[MACE-MPA-0 (machine-learned potential)] monoclinic RuCo₃Ge₂Si₂ (space group Cm, no. 8), -1% biaxial strain in the (001) plane: cell volume per atom = 13 Å³ per atom
[PBEsol+D3] orthorhombic CdSeO₄ (space group Cmcm, no. 63), on the lattice of ZnSeO4: calculated smallest direct gap = 2.369 eV
[DFT (PBEsol)] orthorhombic ZrSi₂O₆ (space group C222, no. 21): ΔHf = -3.0 eV atom⁻¹
[DFT-LDA] trigonal Ge₂SiC (space group P3m1, no. 156), at 1 GPa: cell volume per atom = 15 Å³ per atom
[DFT (PBEsol)] titanium molybdenum telluride (TiMoTe₄), free-standing 2D crystal: near-Fermi-level density of states (DOS, window half-width ≈ 0.2 eV) = 0.681 states/eV per atom
[DFT (PBEsol)] YSc2InN4 (space group Cm), +1.5% uniaxial strain along [100], other dimensions held: nearest-neighbor distance averaged over all atoms = 2.283 Å, minimum first-shell distance around Sc = 2.224 Å, d_max from Sc to its first coordination shell = 2.394 Å
[DFT (PBE)] tetragonal ordered SnS₀.₂Te₀.₈ (space group I4/mmm, no. 139): a = 4.473 Å, lattice constant c = 31.45 Å, ρ = 5.996 g/cc, nearest-neighbor distance averaged over all atoms = 3.068 Å, minimum first-shell distance around Te = 3.125 Å, d_max from Te to its first coordination shell = 3.335 Å
[DFT-LDA] monoclinic tantalum oxide (Ta₂O₅) (space group C2/m, no. 12), -1% biaxial strain in the (001) plane (remark: doubtful): hole conductivity effective mass (directional harmonic mean) = 1.056 m0
[r²SCAN+D3(BJ)-ATM] CaSrTi2O6 (space group Amm2): calculated E_gap = 2.5 eV
[DFT (PBE)] monoclinic Hf₄Zr₂C₃N₃ (space group Cm, no. 8), -1.2% biaxial strain in the (010) plane: a = 16.77 Å, cell length b = 3.291 Å, lattice constant c = 5.596 Å, ρ = 11.11 g/cc, nearest-neighbor distance averaged over all atoms = 2.261 Å, minimum first-shell distance around Zr = 2.269 Å
[DFT (PBEsol)] monoclinic Si₄C₃Ge (space group Cm, no. 8), -2% uniaxial strain along [001]: cell volume per atom = 12 Å³ per atom
[DFT (PBEsol)] tetragonal VAl₃ intermetallic (space group I4/mmm, no. 139), on the lattice of TaAl3: near-Fermi-level density of states (DOS, window half-width ≈ 0.2 eV) = 0.240 states/eV per atom, average electron speed at the Fermi level = 2.057 10⁵ m/s
[MACE-MPA-0 (machine-learned potential)] CuBiTe2 (space group Pnma): cell volume per atom = 31 Å³ per atom
[SevenNet-0 (machine-learned potential)] zinc-blende MgO: cell volume per atom = 12 Å³ per atom [measured: MgO (Fm-3m): volume = 9.34 Å³/atom (diffraction)]
[DFT (PBEsol)] Bi₂As₂SeTe₅, free-standing 2D crystal, on the lattice of Bi2Sb2SeTe5: nearest-neighbor distance averaged over all atoms = 2.817 Å, separation of the outermost nuclei along the surface normal = 7.072 Å, average As-site bond length (6 nearest neighbors) = 2.918 Å
[DFT (r2SCAN)] hexagonal hafnium tungsten nitride (HfWN₂) (space group P-6m2, no. 187), -2.4% uniaxial strain along [0001]: calculated E_gap = 0.0 eV